r²SCAN+rVV10 gives alpha-Bi2Te3 an electron effective mass of 0.12 m_e. As measured, Bi2Te3 (R-3m) has an electron mass of 0.58 m_e (tetradymite, density-of-states).
optB86b-vdW gives the rutile TiO2 (100) surface (space group P42/mnm, tetragonal) (9.2 Å film) an ionization potential of 7.87 eV. As measured, TiO2 (P42/mnm) has an ionisation energy of 7.67 eV (single crystal, (110) face, UPS work function plus XPS valence-band edge).
PBEsol+D3(BJ) predicts that a germanium-on-aluminum substitution (GeAl) in orthorhombic ordered Ga0.75Al0.25As (space group Amm2, orthorhombic) (16.7% Ge) has a theoretical widest gap near the Fermi level of 0.566 eV and a theoretical gap between filled and empty levels of 0.000 eV. When Ga0.75Al0.25As (alloy, F-43m) is measured, the band gap is 1.81 eV (film, 300 K, direct, reflectivity).
PET-MAD-S 1.6 (machine-learned potential) predicts that a neutral aluminum vacancy (VAl) (site 6 of 6) in monoclinic RuRhAl2 (space group Pm, monoclinic) (24-atom cell, from the pure elements) has a formation energy of 4.19 eV.
SCAN gives a neutral cadmium vacancy (VCd) (site 2 of 2) in trigonal MgCd2Zn3O6 (space group P3m1, trigonal) (36-atom cell, from the pure elements) (remark: doubtful: it includes the strain energy of another functional's geometry) a formation energy of 5.25 eV.
PBEsol gives WMoN2 (space group R3) a lattice constant a of 4.899 Å, a lattice constant c of 17.07 Å, a density of 12.97 g/cm³, a mean distance to the nearest neighbour of 2.159 Å and a mean distance from Mo to its 6 nearest neighbours of 2.172 Å.
PET-OMat-S (machine-learned potential) predicts that a neutral nitrogen vacancy (VN) (next to 6 Sc) in cubic Sc3TiN4 (space group Pm-3m, cubic) (32-atom cell, from the pure elements) has a formation energy of 3.69 eV.
PBE0@PBE predicts that the (0001) surface of alpha-quartz BeF2 (space group P3121) (8.7 Å film) has a theoretical smallest direct gap of 10.24 eV.
r²SCAN+D3(BJ) predicts that monoclinic ordered Ta1.5Nb0.5O5 (space group Pm, monoclinic) (remark: doubtful: it includes the strain energy of another functional's geometry) has a formation energy of -3.02 eV/atom.
PBEsol predicts that the orthorhombic Ta2CrSi6 (001) surface (space group C222, orthorhombic) (19.4 Å film) (remark: doubtful) has a surface energy of 2.43 J/m2.
PET-OMat-S (machine-learned potential) gives monoclinic MgCd2Co3O6 (space group Cm, monoclinic) a bulk modulus of 111 GPa.
MEAM (force field) predicts that the (001) surface of rock-salt NbC (space group Fm-3m) (11.2 Å film) has a surface energy of 2.47 J/m2. In experiments on NbC (Fm-3m), the mean surface energy is 2.35 J/m².
PBE gives Cu substituting for Ni in YNi2B2C (space group I4/mmm) (25% Cu) a density of states within about 0.4 eV of the Fermi level of 0.450 states/eV per atom.
PBE+D3(BJ) predicts that Bi4SSe3Te2 (space group C2/m) has a mean spacing of the layers of 9.674 Å.
HSE03 gives a neutral nitrogen vacancy (VN) (site 4 of 8) in monoclinic ordered Sn0.5Si2.5N4 (space group Pm, monoclinic) (28-atom cell) a theoretical gap between filled and empty levels of 0.000 eV.
LDA predicts that a neutral Cd-on-Mg antisite in MgCdZnO3 (space group P-3m1) (48-atom cell, from the pure elements) (remark: doubtful: it includes the strain energy of another functional's geometry) has a formation energy of 3.47 eV.